Calculations on Ba₂Cu₂HfSe₅ (space group #12) with HSE06 hybrid DFT yield a computed E_g of 0.75 eV.
With HSE06 hybrid DFT, we obtain for Ca₇Mg₅Te₄O₂₄ (space group #146) a computed E_g of 5.04 eV.
Calculations on antiperovskite Sr3SnO (space group Pm-3m) with HSE06 hybrid DFT yield a computed E_g of 0.18 eV.
Calculations on NaIn(SeO3)2 (space group Pnma) with HSE06 hybrid DFT yield a computed E_g of 4.97 eV.
Calculations on BaP8 (space group P-1) with r2SCAN meta-GGA yield a computed E_g of 1.02 eV.
With r2SCAN meta-GGA, we obtain for Cu₂HgIn₃ (space group #51) a computed E_g of 0.00 eV.
With r²SCAN+rVV10, we obtain for Li₂BeSe₂ (space group #72) a computed E_g of 3.46 eV.
Calculations on KMg₂Cd₂As₃ (space group #115) with HSE06 hybrid DFT yield a computed E_g of 1.17 eV.
With HSE06 hybrid DFT, we obtain for MgCO3 (space group R32) a computed E_g of 7.01 eV.
Calculations on BaMnAsF (space group P4/nmm) with HSE06 hybrid DFT yield a computed E_g of 1.84 eV.
Calculations on rhombohedral barium bismuthate (space group #148) with HSE06 hybrid DFT yield a computed E_g of 0.76 eV.
Calculations on CsLa₂CuTeS₃ (space group #63) with HSE06 hybrid DFT yield a computed E_g of 2.30 eV.
Calculations on Li₄ZnTeO₆ (space group #5) with r2SCAN meta-GGA yield a computed E_g of 3.57 eV.
With r2SCAN meta-GGA, we obtain for CaIrO3-type sodium zinc fluoride a computed E_g of 5.00 eV.
With DFT (PBEsol), we obtain for Y₆NiCu₅Si₆ (space group #189) a computed E_g of 0.00 eV.
Calculations on NbPS (space group #71) with r²SCAN+rVV10 yield a computed E_g of 0.00 eV. When it is measured, the band gap is 0 eV (a metal, no gap).